DFT results

Calculations on YSc7N8 in No. 10 ((001) biaxial strain, ε = -4.5%) with DFT-PBEsol yield an energy difference ΔE with respect to the unstrained lattice of 76.41 meV/atom and a mean in-plane stress σ∥ (positive = tensile) of -24.86 GPa. With MACE-MPA-0 (machine-learned potential), we obtain for cubic perovskite CaSnO3 (external pressure of 4 GPa) a cell volume per atom of 13.1 Å^3/atom. Experimentally, CaSnO3 (Pm-3m) at ambient pressure has a volume of 10.97 Å³/atom (diffraction). With DFT-r2SCAN, we obtain for a 2D sheet of HfSSe (biaxial in-plane strain ε = -1%) an energy difference ΔE with respect to the unstrained lattice of 2.709 meV/atom and an average in-plane stress (tensile positive) of -1.026 N/m. With PET-OMAD-S (machine-learned potential), we obtain for rutile WO2 in No. 136 ((001) biaxial strain, ε = -1.2%) a cell volume per atom of 10.8 Å^3/atom. In the lab, unstrained WO2 (P21/c) shows a volume of 11.09 Å³/atom (diffraction). Calculations on BiSbSTe2 in No. 6 with B3LYP yield a calculated direct gap Eg,dir of 1.104 eV. With DFT-r2SCAN, we obtain for CdSiP2 in No. 122 a cell volume per atom of 21.2 Å^3/atom. Calculations on Cs2RbF3 in No. 139 ((110) biaxial strain, ε = -1.2%) with MACE-MPA-0 (machine-learned potential) yield an energy difference ΔE with respect to the unstrained lattice of 1.195 meV/atom and a mean in-plane stress σ∥ (positive = tensile) of -0.619 GPa. With PET-OMat-S+D3(BJ) (machine-learned potential), we obtain for HfZr2S5Se in No. 156 (shear strain of +6.75% between the [1-100] and [11-20] directions) an energy difference ΔE with respect to the unstrained lattice of 16.12 meV/atom and a shearing stress of 3.528 GPa. With DFT-PBEsol, we obtain for TaCr4C5 in No. 166 (magnetic moments reversed on every other (11-20) plane) a volumetric mass density of 8.487 g/cm3 and an average nearest-neighbour interatomic distance of 2.033 angstrom. With HSE06@PBE, we obtain for Rb4GeS4 in No. 215 ((001) biaxial strain, ε = -1.5%) a calculated bandgap energy of 3.44 eV. Calculations on cubic InP in No. 216 (uniaxial [110] strain of -2.25%) with DFT-r2SCAN (remark: without LO-TO splitting) yield a maximum zone-center phonon frequency (no LO-TO splitting) of 301 cm^-1. Experiment gives InP (F-43m) a highest zone-centre phonon of 304 cm⁻¹ (at room temperature, by Raman scattering, on a single crystal). Calculations on MnZn2VF10 in No. 14 with PBE+U yield a cell volume per atom of 13.4 Å^3/atom. With DFT-PBE, we obtain for Ni3TeO6 in No. 146 a net magnetization of 0.20 μB per atom. Calculations on Si2GeO6 in C222 (+2.4% biaxial strain in the (100) plane) with DFT-PBEsol (remark: doubtful) yield a harmonic mean of the directional hole effective masses of 2.619 m0 and an energy difference ΔE with respect to the unstrained lattice of 8.286 meV/atom. Calculations on cubic BP (uniaxial [111] strain of +1.5%) with DFT-PBE (remark: without LO-TO splitting) yield a maximum zone-center phonon frequency (no LO-TO splitting) of 796 cm^-1. Measurements on unstrained BP (zinc blende, F-43m) find a highest zone-centre phonon of 794 cm⁻¹ (300 K, Raman scattering). Calculations on C3Si7 in No. 119 with DFT-PBEsol yield a cell volume per atom of 14.5 Å^3/atom.